crystal, symmetry, system, functional, BSE refractive index at 589 nm, expt.
Se1 Sr3 Te2, "P-3m1, #164", -, HSE06+BSE, 2.721, -
Hf1 Mg1 N2, "I-42d, #122", -, HSE06+BSE, 2.466, -
ordered Ga0.5Al0.5N, "C2/m, #12", -, HSE06+BSE, 2.359, -
Mg2GeO4, Fd-3m, -, HSE06+BSE, 1.841, "refractive index = 1.768 (spinel, at 589 nm)"
Al1 F1 O4 Si1 Sr1, "C2/c, #15", -, HSE06+BSE, 1.754, -
B2 Cd1 O6 Pb1, "R-3, #148", -, G0W0+BSE, 2.189, -
ordered Si0.5Ge0.5O2, "Pnc2, #30", -, HSE06+BSE, 1.887, -
K2NiF4-type Ba2SnO4, -, -0.5% uniaxial deformation along [001], G0W0+BSE, 2.079, -
chalcopyrite MgSiN2, "I-42d, #122", (001) in-plane biaxial strain of +3%, HSE06+BSE, 2.173, -
O3 Sr1 Zn2, "Immm, #71", -, HSE06+BSE, 2.121, -
B1 N1, "F-43m, #216", "-1.5% strain along the [111] axis, no transverse cell relaxation", HSE06+BSE, 2.238, "unstrained B1 N1 (zincblende, F-43m): refractive index = 2.1 (300 K)"
ordered Sn0.5Ge0.5O2, "I-4m2, #119", (001) in-plane biaxial strain of -0.8%, G0W0+BSE, 1.930, -
ZnSiO3, R3c, -, HSE06+BSE, 1.940, ZnSiO3 (amorphous): refractive index = 1.65 (at 589 nm)
Cl1 Tl1, "Cmcm, #63", -, HSE06+BSE, 2.625, Cl1 Tl1 (Pm-3m): refractive index = 2.247 (at 589 nm)
ordered Ba0.5Ca0.5FBr, "P4mm, #99", lattice parameters set to BaSrF2Br2 values, HSE06+BSE, 1.952, -
ordered Mg0.6Zn0.4O, "Immm, #71", -, HSE06+BSE, 1.961, -